Computed values

In the lab, KFeF3 (perovskite, Pm-3m) shows an ordered moment of 4.4 μB (for Fe, neutron diffraction). With GGA-PBEsol, we obtain for potassium trifluoroferrate(II) (KFeF₃) (P4/mmm) a DOS within ~0.4 eV of EF of 0.668 states/eV per atom and a largest atomic spin magnetic moment of 3.611 Bohr magnetons.
With GGA-PBE, we obtain for Ta₄WZrC₆ (P3m1) a heat of formation of -0.58 eV per atom.
With LDA, we obtain for Mg₂PdZn (P4/mmm) (+1% uniaxial deformation along [001], cell otherwise fixed) (remark: doubtful) a Fermi velocity averaged over the Fermi surface of 9.517 10⁵ m/s.
Calculations on 2H-WSe2 (P63/mmc) (+0.8% biaxial strain in the (0001) plane) with PBE+D3(BJ) yield a perpendicular strain ε⊥ along the (0001) normal of -0.304 %.
With GGA-PBEsol, we obtain for CoPtMnNi (P4mm) a magnetic moment of 1.23 μB/atom.
With LDA, we obtain for H₂InFeO₄ (Pm) a largest atomic spin magnetic moment of 3.916 Bohr magnetons.
With LDA, we obtain for Li₄PbSe₂I₂ (P4/mmm) (uniaxial strain ε = +1.2% along [100]) a calculated Eg^dir of 0.713 eV.
Experimentally, unstrained ZrO2 (monoclinic, P21/c) has a smallest direct gap of 5.3 eV (electron energy loss spectroscopy). Calculations on anatase-type zirconium(IV) oxide (-3% biaxial strain parallel to (110), zero out-of-plane strain) with GW (G0W0 from PBE) yield a calculated Eg^dir of 5.948 eV.
Calculations on ordered Mo₀.₅W₀.₅PI (P6̄m2) with GGA-PBEsol yield a DOS within ~0.2 eV of EF of 0.633 states/eV per atom.
Calculations on Ga₂AlAs₃ (P3m1) with GGA-PBE yield a mean atomic volume of 23.9 Å³ per atom.
Calculations on Cu2InAlO4 (C2/m) (-0.8% uniaxial strain along [010]) with LDA yield a calculated E_gap of 1.07 eV.
Calculations on SnPbGe₂Se₄ (Pm) (+2.25% biaxial strain parallel to (001)) with LDA (remark: doubtful) yield an electron effective mass m* of 0.27 m_0.